First-principles data

PBEsol+D3(BJ) predicts that ZnInAlO4 (Imma) (-4.5% strain applied along the [010] axis) (remark: doubtful) has a harmonic mean of the directional hole effective masses of 1.711 mₑ.
GGA-PBEsol predicts that cubic CeO2 has a mean atomic volume of 13.1 Å^3/atom. In the lab, it shows a volume of 13.18 Å³/atom (298 K, diffraction).
LAK gives AuBiTe2O8 (P2) (at 8 GPa) (remark: doubtful: the gap is so narrow that the bands may be crossed or inverted) a calculated smallest direct gap of 0.263 eV.
PET-OMat-S (machine-learned potential) predicts that HfZrCN (P3m1) (-1.2% strain applied along the [1-100] axis) has a mean atomic volume of 12.3 Å^3/atom.
Stillinger-Weber (force field) predicts that HgS (F-43m) (cell parameters taken from HgSe) has a bulk modulus B0 of 46 GPa. As measured, unstrained HgS (cinnabar, P3121) has a bulk modulus of 19.4 GPa (powder, compressibility data).
LDA gives LiPbSi (P63/mmc) (remark: without LO-TO splitting) a highest-frequency Γ mode without LO–TO splitting of 325 cm^-1.
GGA-PBEsol predicts that Pt2GeSi (Pmc2_1) (remark: doubtful: it includes the strain energy of another functional's geometry) has a heat of formation of -0.59 eV/atom.
GGA-PBEsol gives Ta2Nb2V2C5N (Pm) ((001)-plane biaxial strain: +2%) a calculated bandgap energy of 0.00 eV.
rSCAN gives ScGa3N4 (Pm-3m) ((110)-plane biaxial strain: +1%) a calculated smallest direct gap of 0.233 eV.
GGA-PBEsol gives NbWC (P3m1) (+0.5% strain applied along the [11-20] axis) a mean atomic volume of 13.0 Å^3/atom.
GGA-PBE predicts that SiGe3O8 (C2) (-2.4% biaxial strain in (010), no Poisson relaxation) has an average nearest-neighbor distance of 1.708 Å, a distance from silicon to the closest atom in its first coordination shell of 1.633 Å and a maximum first-shell bond length around silicon of 1.634 Å.
GGA-PBEsol predicts that HfZr2CrF12 (R-3m) (+1.2% biaxial strain in the (0001) plane) has a mean atomic volume of 17.9 Å^3/atom.
GGA-PBEsol gives GaB2N2Sb (P3m1) a mean atomic volume of 11.6 Å^3/atom.
GGA-PBEsol gives InGaO3 (R3c) ((0001)-plane biaxial strain: +0.8%) a mean atomic volume of 11.1 Å^3/atom. Experimentally, unstrained InGaO3 (P63/mmc) has a volume of 11.42 Å³/atom (diffraction).
LDA gives GeSi4C5 (R3m) (at 3 GPa) a mean density of states in a window of roughly ±0.2 eV centred on EF of 0.160 states/eV per atom.
GGA-PBEsol gives BaB6 (Pm-3m) (remark: without LO-TO splitting) a highest-frequency Γ mode without LO–TO splitting of 1145 cm^-1.
LDA predicts that ZnTe (F-43m) (-2% biaxial strain in the (110) plane) has a ΔE vs. the undeformed cell of 7.422 meV/atom and a mean in-plane normal stress in the tension-positive convention of -2.176 GPa.
LDA (VWN) gives Na2Hg2CTe (P-6m2) a calculated bandgap energy of 0.00 eV.
GGA-PBEsol gives Ru2RhNiAl4 (R-3m) (remark: doubtful: it includes the strain energy of another functional's geometry) a heat of formation of -0.77 eV/atom.
LAK predicts that lanarkite-type Pb2MoO5 (+2% strain applied along the [010] axis) has a calculated bandgap energy of 3.16 eV. In experiments on unstrained Pb2MoO5 (C2/m), the band gap is 4.25 eV (single crystal, optical absorption edge).
GGA-PBEsol gives Cd5SeTe4 (I-4) a mean atomic volume of 32.6 Å^3/atom.
PET-OMat-S (machine-learned potential) gives Pb4CdSe5 (I4/mmm) an elastic stiffness constant C44 of 12.05 GPa and a Voigt-Reuss-Hill Poisson ratio ν_VRH of 0.277.
GGA-PBE predicts that Sc3InAl4N8 (R-3m) has a conduction-band effective mass of 0.46 mₑ.
PBE+D3(BJ) predicts that PbSnO2 (P4/nmm) ((001)-plane biaxial strain: -1.6%) (remark: without LO-TO splitting) has a highest-frequency Γ mode without LO–TO splitting of 497 cm^-1.
GGA-PBE predicts that BaSrZrTiO6 (Pmm2) has a unit cell dimension a of 5.755 Å, a cell parameter along the b axis of 5.762 Å, a unit cell dimension c of 4.210 Å, a mass per unit volume of 5.473 g/cm³, an average nearest-neighbor distance of 2.127 Å and a distance from barium to the closest atom in its first coordination shell of 2.859 Å.
PBE0@PBE gives GaY5N6 (Cm) a calculated bandgap energy of 2.62 eV.
BLYP gives Mo7CrN8 (P3m1) (+3.6% biaxial strain in (0001), no Poisson relaxation) a ΔE vs. the undeformed cell of 45.73 meV/atom and a mean in-plane normal stress in the tension-positive convention of 17.45 GPa.
r²SCAN gives TaNbN (P31m) a heat of formation of -1.07 eV/atom.
WC gives PbTe (Fm-3m) (under an applied pressure of 4 GPa) a mean atomic volume of 31.3 Å^3/atom. Measurements on PbTe (Fm-3m) at ambient pressure find a volume of 33.90 Å³/atom (diffraction).
r²SCAN gives SbNbO4 (Cmmm) (remark: doubtful: it includes the strain energy of another functional's geometry) a heat of formation of -2.05 eV/atom.
MACE-MPA-0 (machine-learned potential) predicts that PbTi2SnS6 (P4/mmm) (remark: without LO-TO splitting) has a highest-frequency Γ mode without LO–TO splitting of 394 cm^-1.
MACE-MPA-0 (machine-learned potential) gives pyrochlore Lu2Zr2O7 (Fd-3m) a lowest optical phonon frequency at Γ (imaginary shown as negative) of -37.88 cm^-1.